Simulation summary

* Zn4Cu3Pt (#51): DFT-r2SCAN lattice constant a 8.608 Å, b-axis length 5.410 Å, cell parameter along the c axis 4.461 Å
* SnGeBi2Se5 (#8), (010) facet, t_film = 5.8 Å: optB86b-vdW (remark: doubtful: it includes the strain energy of another functional's geometry) surface formation energy 0.27 J m⁻²
* SnGe5S6, sheet: DFT-PBEsol calculated energy gap 1.30 eV
* TlHgCl3 (Pnma), (001) surface, 13.9 Å film: DFT-HSE06 calculated energy gap 3.83 eV; vs observed: bulk TlHgCl3 (Pnma): band gap 2.74 eV (single crystal, 292 K, optical absorption edge)
* AlGaCa2 (#63), indium-for-aluminum substitution, 1-in-8 replacement: DFT-r2SCAN lattice constant a 9.276 Å, b-axis length 7.669 Å, cell parameter along the c axis 5.584 Å, average of the 4 shortest interatomic distances from the doping site 2.836 Å, change in average atomic volume 1.021 %
* TiTa2NbC4 (P4mm), (110) surface, 4.4 Å film: DFT-r2SCAN (remark: doubtful) WF 3.29 eV
* In5Hf2 (#127), (100) facet, t_film = 15.3 Å: optB86b-vdW WF 3.96 eV
* Sn4MgSe5 (#12), bismuth-for-tin substitution (site 2 of 2), 1-in-12 replacement: DFT-r2SCAN (remark: doubtful: a reported test of magnetic order or of stability may not show what is said of it) average of the 6 shortest interatomic distances from the doping site 2.990 Å